Within DFT-r2SCAN, N4Re2Sr (space group #35) is found to have a density of 9.63 g/cm³, an energy above competing phases of -160 meV/atom and a cohesive energy of 5.82 eV/atom.

Within DFT-r2SCAN, IrMnRh (space group #123) is found to have a volume of 14 Å³ per atom.

Bi2BrCl5 (space group #1) was studied in DFT-PBE, where its energy of formation equals -1.0 eV per atom.

rhombohedral lanthanum nickel manganite (space group #148) was studied in DFT-PBE, where its density equals 6.87 g/cm³, its energy above competing phases equals -28 meV/atom and its cohesive energy equals 6.03 eV/atom.

Within r2SCAN+rVV10, cesium chromium tribromide (space group #14) is found to have a volume of 32 Å³ per atom. In experiments on CsCrBr3 (P63mc), the volume is 32.44 Å³/atom (diffraction).

HgPbPd (space group #139) was studied in DFT-r2SCAN, where its volume equals 24 Å³ per atom.

Within r2SCAN+rVV10, AgHgSbTe3 (space group Cc) is found to have an energy of formation of 0.0 eV per atom.

Na2W3O10 (space group I4/mmm) was studied in DFT-r2SCAN, where its computed least direct gap equals 1.36 eV.

Co2H7Mg2O8 (space group #6) was studied in DFT-r2SCAN, where its density equals 3.42 g/cm³, its energy above competing phases equals 41 meV/atom and its cohesive energy equals 4.24 eV/atom.

Within DFT-HSE06, BaN2OW (space group #156) is found to have a computed least direct gap of 0.73 eV.

Within r2SCAN+U, Zn2VO(PO4)2 (space group I4cm) is found to have a largest atomic moment of 0.72 μB, a magnetisation of 0.00 T and a lead of parallel spins over the best other order of -1 meV per magnetic atom. In the lab, Zn2VO(PO4)2 (I4cm) shows an ordered moment of 0.66 μB (for V, 1.5 K, neutron powder diffraction).

Within r2SCAN+rVV10, CuI6InRb2 (space group #146) is found to have a net moment of 0.0 μB per atom.

Within DFT-r2SCAN, ClPS2Sr4 (space group #139) is found to have a net moment of 0.0 μB per atom.

Within DFT-r2SCAN, KN5Ta2Th (space group #123) is found to have a density of 9.15 g/cm³, an energy above competing phases of -2 meV/atom and a cohesive energy of 6.63 eV/atom.

Within r2SCAN+rVV10, spinel mercury chromite is found to have a density of 7.54 g/cm³, an energy above competing phases of 40 meV/atom and a cohesive energy of 4.69 eV/atom. When HgCr2O4 (Fd-3m) is measured, the density is 7540 kg/m³ (cubic F).

PbTe2Tl2 (space group #160) was studied in r2SCAN+rVV10, where its energy of formation equals -0.3 eV per atom.

K3Mn2O8 (space group #166) was studied in PBEsol+DMFT at 600 K, where its magnetic ions' share of the states at the poorer edge of the gap by DMFT, taken as 0 if there is no gap or a wide band sets it equals 0.0 %.

Rb2HgF4 (space group P4/mmm) was studied in DFT-r2SCAN, where its energy of formation equals -2.4 eV per atom.

cubic perovskite strontium manganite (double counting: following, kelvin: 600) was studied in PBEsol+DMFT at 600 K, where its magnetic ions' share of the states at the poorer edge of that gap equals 56 %.

MgSiTe3 (space group #54) was studied in DFT-HSE06, where its computed least direct gap equals 2.25 eV.

Ba2O6SbTl (space group #148) was studied in DFT-HSE06, where its computed least direct gap equals 1.52 eV.

The (110) surface of Nb2Si (space group #140) was studied in DFT-r2SCAN, where its surface energy equals 2.8 J/m².

Within DFT-r2SCAN, Fe3GeTe (space group P-6m2) is found to have an energy of formation of 0.1 eV per atom.

Br6Ga2Zr (space group #14) was studied in r2SCAN+rVV10, where its energy of formation equals -1.1 eV per atom.